Simulation summary

tetragonal zirconium(IV) oxide (+1% (100) biaxial strain) was studied in hybrid DFT (HSE06), where its calculated smallest direct gap equals 5.765 eV. In experiments on ZrO2 (tetragonal, P42/nmc), the smallest direct gap is 5.87 eV (film, nanostructure, 5 nm layers in Al2O3 nanolaminate, Al2O3 absorption subtracted, optical transmission and reflection). Within SG4, In1 N4 Sc2 Y1 (P2/m) is found to have a calculated smallest direct gap of 0.684 eV. Within hybrid DFT (HSE06), ordered Cd0.2Mg0.8S0.8Se0.2 (I-4m2) is found to have a calculated smallest direct gap of 3.598 eV. BaCdBiF (P4/nmm) (on the lattice of BaMgBiF) was studied in DFT (PBEsol), where its calculated smallest direct gap equals 0.194 eV. BeTe (F-43m) (-2.25% uniaxial strain along [110]) was studied in CAM-B3LYP, where its calculated smallest direct gap equals 7.024 eV, its ΔE vs. the undeformed cell equals 4.849 meV per atom and its uniaxial stress σ (positive in tension) equals -2.869 GPa. In the lab, unstrained BeTe (zinc blende, F-43m) shows a smallest direct gap of 4.1 eV (300 K, optical reflection). ordered Mg0.5Zn0.5O (Cmmm) (+0.75% (001) biaxial strain) was studied in DFT (PBEsol), where its calculated smallest direct gap equals 1.980 eV. Experiment gives Mg0.5Zn0.5O (alloy, P63mc) a band gap of 4.5 eV (film). ordered Si0.5Ge0.1Sn0.4 (I-4m2) (under 2 GPa) was studied in hybrid DFT (HSE06), where its calculated smallest direct gap equals 0.782 eV. ordered Mg0.2Zn0.8S0.8Se0.2 (Imm2) was studied in optPBE-vdW, where its calculated smallest direct gap equals 1.850 eV.